Calculated properties

DFT-PBE run on Ag2TaNbO6 [R3], +3.6% biaxial strain in the (0001) plane, other dimensions held finished: calculated band gap = 2.13 eV
DFT-PBEsol run on MgO4S [Cmcm], uniaxially strained by +2.4% along [010] finished: volume per atom = 11.2 Å³/atom; vs measured: unstrained MgO4S (Cmcm): volume = 11.03 Å³/atom (300 K, diffraction)
SCAN run on vanadium molybdenum silicide (VMo4Si10) [I4/mmm], uniaxially strained by +1.6% along [001] finished: volume per atom = 13.3 Å³/atom
DFT-r2SCAN run on tantalum niobium sulfide (TaNbS5) [Pmm2] finished: D_calc = 3.557 g/cc, average nearest-neighbor distance = 2.258 Å, lattice parameter along the a axis = 4.577 Å, b = 14.51 Å, c-axis lattice parameter = 6.103 Å, average distance from the S site to its first coordination shell = 2.506 Å
DFT-r2SCAN run on epsilon-NTi2 [P4_2/mnm], pressurized to 4 GPa finished: density of states N(E) averaged over approximately EF ± 0.2 eV = 0.436 states/eV per atom
DFT-PBE run on Na2CO3 [C2/m], +3.6% biaxial strain in the (100) plane finished: volume per atom = 12.6 Å³/atom; vs measured: unstrained Na2CO3 (C2/m): volume = 11.39 Å³/atom (110 K, diffraction)
TPSS run on NiCl2, sheet finished: ionization potential = 6.82 eV
DFT-PBE run on Ti4Fe2O [C2/m] (remark: doubtful; without LO-TO splitting) finished: top zone-centre optical mode = 603 cm⁻¹
PBEsol+U run on GeRhSnTe6V, 2D form, +1.2% equibiaxial in-plane strain finished: magnetization M = 0.20 μ_B/atom
DFT-PBE run on Hf-Ga compound HfGa8 [I4/mmm] finished: D_calc = 7.434 g/cc, average nearest-neighbor distance = 2.905 Å, lattice parameter along the a axis = 9.128 Å, c-axis lattice parameter = 3.948 Å, avg. NN distance at the Hf site (12 neighbors) = 2.965 Å
DFT-PBEsol run on aluminum sulfide (Al2S3) [R-3c] finished: D_calc = 2.921 g/cc, average nearest-neighbor distance = 2.371 Å, lattice parameter along the a axis = 6.023 Å, c-axis lattice parameter = 16.30 Å, avg. NN distance at the Al site (6 neighbors) = 2.408 Å; vs measured: density = 2.36 g/cm³ (γ)
DFT-PBE run on calcium magnesium antimonide (CaMg2Sb2) [P-3m1] finished: calculated minimum direct band gap = 1.378 eV
PET-OMat-S (machine-learned potential) run on hafnium tungsten vanadium silicide (HfWV2Si4) [Pm] finished: Voigt–Reuss–Hill shear modulus = 92.05 GPa, polycrystalline Young's modulus (Hill) = 235.4 GPa, Poisson's ratio (Hill) = 0.279, polycrystalline P-wave velocity = 6.027 km/s, transverse sound velocity vt of the polycrystalline aggregate = 3.340 km/s, θD from elastic constants = 454.2 K
DFT-PBEsol run on cobalt nickel ruthenium silicide (CoNiRuSi6) [Imm2] finished: volume per atom = 13.4 Å³/atom
DFT-PBEsol run on NiAgCu [I4mm], at 3 GPa finished: density of states N(E) averaged over approximately EF ± 0.2 eV = 0.655 states/eV per atom, mean carrier speed at the Fermi energy = 4.260 10⁵ m/s
DFT-PBE run on rutile O2Ti [P4_2/mnm], -1.2% (100) biaxial strain finished: strain energy = 2.840 meV atom⁻¹, mean in-plane normal stress in the tension-positive convention = -3.676 GPa
RPBE run on Ir-Pt-Cu-Al compound Ir2PtCuAl8 [C222], uniaxial strain ∥ [001]: +2.4%, transverse dimensions constant (remark: doubtful: the average over energy may be far from the value at the Fermi level itself, and can even change the other way) finished: density of states N(E) averaged over approximately EF ± 0.4 eV = 0.433 states/eV per atom
DFT-PBE run on ordered Hf0.5Zr0.5N [C2/m], C2/m-ordered, unlike-pair fraction 50% finished: lattice parameter along the a axis = 10.71 Å, b = 3.228 Å, c-axis lattice parameter = 11.19 Å, D_calc = 10.39 g/cc, average nearest-neighbor distance = 2.262 Å, β (conventional cell) = 100.1 degrees
rev-vdW-DF2 run on BiInSb2Te6 [R3m] finished: E_form = -0.18 eV atom⁻¹
PBE+U run on calcium titanium chromium oxide (Ca2TiCrO6) [P4/mmm] finished: calculated band gap = 0.00 eV
PET-OMAD-S (machine-learned potential) run on gallium arsenide (GaAs) [P6_3/mmc] finished: Voigt–Reuss–Hill shear modulus = 11.48 GPa, polycrystalline Young's modulus (Hill) = 32.80 GPa, total energy per atom referenced to the zinc-blende (B3) structure = 287.6 meV atom⁻¹, Poisson's ratio (Hill) = 0.428, polycrystalline P-wave velocity = 3.797 km/s, transverse sound velocity vt of the polycrystalline aggregate = 1.347 km/s; vs measured: GaAs (F-43m): shear modulus = 47 GPa (polycrystal, 298 K), Poisson's ratio = 0.24, longitudinal speed of sound = 5.15 km/s (acoustic velocity for backward Brillouin scattering), transverse speed of sound = 3.35 km/s (300 K); GaAs (zincblende, F-43m): Young's modulus = 120 GPa
revPBE run on δ-AuSn [P63/mmc] finished: density of states N(E) averaged over approximately EF ± 0.2 eV = 0.327 states/eV per atom, mean carrier speed at the Fermi energy = 11.54 10⁵ m/s
DFT-PBEsol run on Ca3SiSe [Imma], -1% biaxial strain in the (001) plane (remark: without LO-TO splitting) finished: top zone-centre optical mode = 291 cm⁻¹
DFT-PBE run on sodium bismuth sulfide (NaBiS2) [P4/mmm] finished: volume per atom = 23.3 Å³/atom
DFT-PBEsol run on Mg3Cd5 [P3m1], -3% uniaxial strain along [1-100] (remark: doubtful) finished: strain energy = 1.628 meV atom⁻¹
DFT-r2SCAN run on ordered Sn0.75Si0.25 [P3m1] finished: density of states N(E) averaged over approximately EF ± 0.2 eV = 0.048 states/eV per atom
rSCAN run on ordered HgS0.5Se0.5 [P3m1] (remark: doubtful: it includes the strain energy of another functional's geometry) finished: E_form = -0.27 eV atom⁻¹
DFT-PBEsol run on PdGe [P63/mmc] finished: E_form = -0.10 eV atom⁻¹
DFT-PBE run on iron aluminum fluoride (FeAl2F9) [P-3m1], +2% (0001) biaxial strain finished: lattice parameter along the a axis = 5.395 Å, c-axis lattice parameter = 6.370 Å, D_calc = 2.904 g/cc, average nearest-neighbor distance = 1.852 Å, shortest Fe–neighbor distance in the first coordination shell = 1.963 Å, d_max from Fe to its first coordination shell = 1.963 Å
DFT (LDA) run on zinc lead oxide (ZnPbO2) [P4mm] finished: calculated minimum direct band gap = 1.797 eV
PBE+U run on sodium gadolinium telluride (NaGdTe2) [Fd-3m] finished: max. atomic spin moment ms = 6.880 Bohr magnetons
DFT-PBE run on AlBN2 [P3m1], at 8 GPa finished: electron effective mass = 0.50 m_e